Simulation summary

Ti3Zn (P63/mmc) by TM => calculated band gap E_g 0.00 eV
Ga₅RuLa (P4/mmm) by PBEsol => elastic stiffness constant C44 61.02 GPa, Voigt-Reuss-Hill Poisson ratio ν_VRH 0.248, isotropic aggregate V_P 4.767 km/s, transverse sound velocity v_t of the polycrystalline aggregate 2.761 km/s, θ_D from elastic constants 341.8 K
NiCuMoTi₃ (I4/mmm), +2% (110) biaxial strain by EAM (force field) (remark: doubtful: it relaxed to a cell whose proportions differ from the given one's by over 8%; without LO-TO splitting) => maximum zone-center phonon frequency (no LO-TO splitting) 284 cm-1
IrV₃Zr₂ (R3̄m) by HSE06 => lowest zone-centre optic mode frequency (negative when imaginary) 155.1 cm-1
SiZrCN (R3m) by OFR2 => atomic volume 10.3 A^3/atom
chalcopyrite-type zinc silicon phosphide by LAK => calculated band gap E_g 1.93 eV; vs measured: band gap 2.1 eV (chalcopyrite, earlier experiments on single crystals)
Cu2OSe (Cc) by BEEF-vdW (remark: doubtful: it includes the strain energy of another functional's geometry) => formation energy -0.24 eV atom⁻¹
RhScSi (P6̄2m) by r²SCAN => formation energy -1.15 eV atom⁻¹
AlPtS2 (R-3m) by PET-OMAD-S (machine-learned potential) => B_0 94 GPa
InCa₂SbO₆ (C2/m), -1.6% (100) biaxial strain by PBEsol => lowest zone-centre optic mode frequency (negative when imaginary) 16.76 cm-1, mean high-frequency relative permittivity 4.280, orientationally averaged refractive index in the long-wavelength limit 2.069
AgHSe (Aem2), +2% biaxial strain in the (100) plane by HSE06+D3(BJ) (remark: doubtful: it relaxed to a cell whose proportions differ from the given one's by over 8%; without LO-TO splitting) => maximum zone-center phonon frequency (no LO-TO splitting) 2353 cm-1
Y₂SSe₂ (Immm) by PBEsol (remark: without LO-TO splitting) => maximum zone-center phonon frequency (no LO-TO splitting) 266 cm-1
VAlGaInAs₄ (Pm), ε = +2.4% along [100], all other strain components zero by LDA => calculated band gap E_g 0.00 eV
Ga₃PAsSb (C222₁) by PBEsol (remark: without LO-TO splitting) => maximum zone-center phonon frequency (no LO-TO splitting) 349 cm-1
CuAu (Pmma) by r²SCAN => formation energy -0.05 eV atom⁻¹; vs measured: CuAu (P4/mmm): formation enthalpy -18 kJ/mol, or -0.093 eV/atom (320 K)
CuAcTeO₆ (P312) by HSE06 => formation energy -1.65 eV atom⁻¹
SnAu₂Ag₂Sb (P4mm) by r²SCAN => atomic volume 20.5 A^3/atom
Zn₂BeMgO₄ (P3m1) by PBEsol => static k value 14.8
SnPtTe₃S (P3m1), +0.5% uniaxial deformation along [112̄0] by SCAN+rVV10 => atomic volume 25.5 A^3/atom
Ti₂TaSiC₄ (P3m1) by PBEsol => B_0 188 GPa
indium vanadate (I4₁/a) by r2SCAN+D3(BJ) => lowest zone-centre optic mode frequency (negative when imaginary) 133.7 cm-1, mean high-frequency relative permittivity 5.320, orientationally averaged refractive index in the long-wavelength limit 2.307, optical birefringence (extraordinary minus ordinary) -0.139
NiCoZrSi₂ (I4̄m2) by PBEsol+SOC => N(E) within ~0.2 eV of E_F 0.668 states/eV per atom, maximum local spin moment 0.475 μB, largest magnitude of the atomic orbital moment μ_L 0.030 μB
Ag₂Tl₂Rb₃CsTe₄ (Pm), with the lattice vectors of CsRb₃Tl₂In₂Te₄ by HSE06 => mean nearest-neighbour (NN) spacing 3.151 Å, average Ag-site bond length (3 nearest neighbors) 2.787 Å
IrNi (P4/mmm), on the lattice of IrRh by HISS => calculated band gap E_g 0.00 eV